| Compound | Symmetry | observed | Method | Result |
|---|---|---|---|---|
| MgCoSnO₄ | Imma, No. 74 | - | r²SCAN+U | B/G 2.34; longitudinal wave speed c_L 6.67 km s⁻¹; transverse wave speed c_T 3.48 km s⁻¹; average acoustic velocity 3.90 km s⁻¹; θ_D 511 K; minimum lattice thermal conductivity 1.5 W m-1 K-1 |
| FeRu₃Ir₄ | C2/m, No. 12 | - | r²SCAN | minimum Ru–Ir interatomic distance 2.66 Å; minimum Ru–Ru interatomic distance 2.66 Å; minimum Fe–Ru interatomic distance 2.68 Å |
| Ba₂SbO₂SI | P2₁/m, No. 11 | - | r²SCAN+rVV10 | calculated lowest direct bandgap 3.08 eV; calculated electronic band gap E_g with SOC included 2.86 eV |
| SrAg₆Al₆ | Immm, No. 71 | - | r²SCAN | volume-normalised absorption cross-section of a small spherical particle in water over 400–700 nm 13 μm²/μm³; volume-normalised absorption cross-section of a small spherical particle in water over 700–1350 nm 3.5 μm²/μm³ |
| Zr2ON2 | C2 | - | r²SCAN | per-atom electron population of the occupied Zr(4d) states 1.9; occupied Zr 4d band center relative to the valence band maximum -3.02 eV; per-atom electron population of the occupied O(2p) states 4.9; occupied O 2p band center relative to the valence band maximum -3.69 eV; per-atom electron population of the occupied N(2p) states 4.2; occupied N 2p band center relative to the valence band maximum -1.90 eV |
| La₂Rh₄CuSb₃ | P4̄m2, No. 115 | - | r²SCAN | bulk modulus B 129 GPa |
| Na₂Cu₂Si₄O₁₁ | P1̄, No. 2 | volume = 13.62 Å³/atom (298 K, diffraction) | r²SCAN+U | average volume per atom 14 Å3/atom |
| TiMn6Si6 | P6/mmm | - | r²SCAN | average Bader volume per Ti atom 10.3 Å^3; average Bader volume per Mn atom 10.8 Å^3; average Bader volume per Si atom 14.8 Å^3 |
| BaY(PO₄)₂ | C2/m, No. 12 | - | r²SCAN | ΔE to next VB (same spin) 0.09 eV; energy separation between the spin-up and spin-down valence-band maxima 0.05 eV |
| RbNaGe2As2 | P3m1 | - | r²SCAN+rVV10 | per-atom electron population of the occupied Rb(4p) states 6.0; occupied Rb 4p band center relative to the valence band maximum -12.81 eV; per-atom electron population of the occupied Ge(4s) states 1.6; occupied Ge 4s band center relative to the valence band maximum -8.11 eV; per-atom electron population of the occupied Ge(4p) states 2.6; occupied Ge 4p band center relative to the valence band maximum -3.27 eV |
| TlAs4O6I | P6/mmm | - | r²SCAN+rVV10 | E(VB) − E(VB−1) 1.08 eV |
| C4H12BrP | P63mc | - | r²SCAN+rVV10 | elastic modulus c11 12.0 GPa; elastic modulus c12 8.0 GPa; elastic modulus c13 4.8 GPa; elastic modulus c33 11.5 GPa; elastic modulus c44 0.5 GPa |
| CsUNpO6 | Imma | - | r²SCAN+U | per-atom electron population of the occupied Np(6d) states 1.5; occupied Np 6d band center relative to the valence band maximum -3.88 eV; per-atom electron population of the occupied Np(5f) states 3.6; occupied Np 5f band center relative to the valence band maximum -1.60 eV; per-atom electron population of the occupied O(2p) states 4.6; occupied O 2p band center relative to the valence band maximum -2.88 eV |
| ordered Hf₀.₇₅Zr₀.₂₅S₂ | R3̄m, No. 166 | - | r²SCAN+rVV10 shifted to the HSE06 gap | long-wavelength index of refraction 2.76; high-frequency relative permittivity 7.60; refractive index at 589 nm 3.12; static electronic birefringence 0.404; birefringence at a wavelength of 589 nm 0.593; direct-transition absorption onset at α = 1 × 10⁴ cm⁻¹ 2.71 eV |
| RbEuAsS₃ | P2₁/c, No. 14 | - | r²SCAN+rVV10 shifted to the HSE06 gap | refractive index at 589 nm nearly normal to the bc plane 2.50; 589 nm refractive index for polarization 7° off the c-axis 2.82; RI at 589 nm (along b) 2.93 |
| SrCu2Sn | R-3m | - | r²SCAN | interband part of Im ε(ω) at a photon energy of 3 eV 7.7; interband part of Im ε(ω) at a photon energy of 5 eV 4.8 |
| C₈H₅BrN₄ | P2₁/c, No. 14 | - | r²SCAN+rVV10 | per-atom electron population of the occupied Br(4p) states 5.0; occupied Br 4p band center relative to the valence band maximum -2.33 eV |
| Co₃NiAs₁₂ | R3̄, No. 148 | - | r²SCAN | DOS at the Fermi level 0.29 per eV per atom |
| Mg₆MnFeO₈ | P4/mmm, No. 123 | - | r²SCAN+U | per-atom electron population of the occupied Mn(3d) states 5.2; occupied Mn 3d band center relative to the valence band maximum -3.00 eV; per-atom electron population of the occupied Fe(3d) states 6.2; occupied Fe 3d band center relative to the valence band maximum -3.42 eV; per-atom electron population of the occupied O(2p) states 5.5; occupied O 2p band center relative to the valence band maximum -4.53 eV |
| TaNiB₃ | Cmcm, No. 63 | - | r²SCAN | tantalum 5d density of states at the Fermi energy per eV per tantalum atom 0.46; nickel 3d density of states at the Fermi energy per eV per nickel atom 0.97; boron 2p density of states at the Fermi energy per eV per boron atom 0.15 |
| MgCuZn | Imma, No. 74 | - | r²SCAN | unsigned quadrupole coupling constant (QCC) of Cu 17.5 MHz; highest Cu NQR frequency 8.77 MHz; main component V_zz of the EFG tensor at Zn -4.81 ×10²¹ V/m²; EFG asymmetry parameter η at the Zn site 0.23; unsigned quadrupole coupling constant (QCC) of Zn 14.2 MHz; highest Zn NQR frequency 4.21 MHz |
| Y5ScPd6 | Immm | - | r²SCAN | DOS at the Fermi level 0.58 per eV per atom |
| PdInGa4 | I4/mcm | - | r²SCAN | DOS at the Fermi level 0.25 per eV per atom |
| Sc₃MgAg₄ | P4/mmm, No. 123 | - | r²SCAN | (ρλ)_max (worst transport axis) 12.0 ×10⁻¹⁶ Ω m² |